Calculations on beta-gallium monoselenide (-1.2% isotropic strain within the (0001) plane) with HSE yield a computed VBM–CBM gap of 1.91 eV. When unstrained GaSe (P63/mmc) is measured, the band gap is 2.01 eV (295 K, photoluminescence peak).
With PET-MAD-S 1.6 (machine-learned potential), we obtain for tetragonal CsGeBrI₂ in P4/mmm (at the lattice parameters of CsGeClI₂) a stiffness matrix element C44 of 11.46 GPa, a Poisson's ratio (Voigt–Reuss–Hill average) of 0.273, an isotropic aggregate V_P of 3.035 km s⁻¹, a polycrystalline transverse sound velocity of 1.696 km s⁻¹ and a Debye temperature from elastic constants of 167.8 K.
Calculations on monoclinic SnWSe₄ in P2/m with GGA-PBEsol yield a density of electronic states g(E) within roughly 0.2 eV on either side of the Fermi level of 0.389 states/eV per atom.
With DFT-LDA, we obtain for a sheet of Hf2TiSe6 (-2% uniaxial strain in its plane, at right angles to a shortest lattice vector) (remark: doubtful) a density of electronic states g(E) within roughly 0.2 eV on either side of the Fermi level of 0.171 states/eV per atom.
Calculations on WZ indium monophosphide with GFN1-xTB (tight binding) (remark: without LO-TO splitting) yield a highest optical phonon frequency at Γ of 336 1/cm. In experiments on InP (zinc blende, F-43m), the highest zone-centre phonon is 305 cm⁻¹ (single crystal, 300 K, Raman scattering).
Calculations on anatase titanium(IV) oxide (-1.6% isotropic strain within the (100) plane) with B3LYP yield a computed minimum direct band gap of 4.158 eV. As measured, unstrained TiO2 (anatase, I41/amd) has a smallest direct gap of 3.98 eV (experiment quoted from earlier work).
With GGA-PBEsol, we obtain for cubic double perovskite strontium gallium tantalate (+2% isotropic strain within the (110) plane) a minimum optical phonon frequency ω_min at the Γ point (imaginary modes negative) of -112.6 1/cm, a one-third of the trace of the high-frequency dielectric tensor of 4.563 and a directionally averaged long-wavelength refractive index of 2.136.
Calculations on trigonal Al₂NP in P3m1 with MACE-MPA-0 (machine-learned potential) yield a stiffness matrix element C44 of 53.89 GPa, a Poisson's ratio (Voigt–Reuss–Hill average) of 0.300, an empirical Vickers hardness estimate of 8.209 GPa, an isotropic aggregate V_P of 8.394 km s⁻¹, a polycrystalline transverse sound velocity of 4.485 km s⁻¹ and a Debye temperature from elastic constants of 602.1 K.
With HSE06@PBE, we obtain for orthorhombic Sn₂S₃Se in Ima2 ((001)-plane biaxial strain: +1%, cell clamped out of plane) a computed VBM–CBM gap of 1.50 eV.
Calculations on tetragonal BaCoSnSe₄ in I-4 with GGA-PBE yield a highest spin moment of any atom of 2.203 Bohr magnetons.
With GGA-PBE, we obtain for monoclinic Ba₂Sn₂N₃F₃ in Cm a theoretical density of 5.851 g/cm³, a mean nearest-neighbour distance of 2.277 Å, a lattice parameter along the a axis of 6.095 Å, a b-axis lattice constant of 6.095 Å, a unit-cell parameter c of 9.337 Å and a conventional unit cell angle β of 90.04 °.
Calculations on monoclinic SnGe₃S₄ in C2/m ((001)-plane biaxial strain: -3%, cell clamped out of plane) with GGA-PBEsol yield an E_strain of 21.61 meV per atom and a mean biaxial stress (tension positive) of -5.599 GPa.
With rev-vdW-DF2, we obtain for Ge4SSe2Te in Pm (+4.5% uniaxial strain along [010]) a lattice parameter along the a axis of 4.280 Å, a b-axis lattice constant of 4.095 Å, a unit-cell parameter c of 11.12 Å, a theoretical density of 5.183 g/cm³, a mean nearest-neighbour distance of 2.564 Å and a d_min(Ge–first shell) of 2.412 Å.
Calculations on fluorite-type cobalt disilicide (at 5 gigapascals) with GGA-PBE yield a density of electronic states g(E) within roughly 0.2 eV on either side of the Fermi level of 0.342 states/eV per atom and a mean carrier speed at the Fermi energy of 7.452 10⁵ m/s.
Calculations on orthorhombic SnSi₂O₆ in C222 with GGA-PBEsol yield an average electron effective mass of 0.65 m_0.
With GGA-PBE, we obtain for monoclinic PtIr₂NiSi₄ in Pm a computed VBM–CBM gap of 0.00 eV.